| Crystal | Space group | Functional | V/N [Å³/atom] | expt. |
|---|---|---|---|---|
| RbBeAs | P63/mmc | r2SCAN+rVV10 | 24.1 | - |
| CsAg2PS4 | I222 | r2SCAN+rVV10 | 25.1 | - |
| Pb3WO6 | No. 14 | DFT (r2SCAN) | 15.4 | - |
| PBrF2 | No. 62 | r2SCAN+D4 | 22.9 | - |
| Pa4VS5 | R-3m | DFT (r2SCAN) | 20.1 | - |
| ordered K2HgI1.5Br2.5 | No. 1 | r2SCAN+rVV10 | 36.9 | - |
| LiGa2BrCl6 | No. 9 | r2SCAN+rVV10 | 26.1 | - |
| Rb2AgMoF6 | No. 225 | r2SCAN+U | 17.5 | - |
| LaMnGa | No. 129 | DFT (r2SCAN) | 23.6 | - |
| PdIn4Br4 | P-43m | optB86b-vdW | 31.2 | - |
| SiC (silicon carbide) | No. 31 | DFT (r2SCAN) | 11.9 | SiC (R3m): volume 10.33 Å³/atom (diffraction) |
| Na2Mg(SeO4)2·2H2O | No. 2 | r2SCAN+rVV10 | 10.6 | - |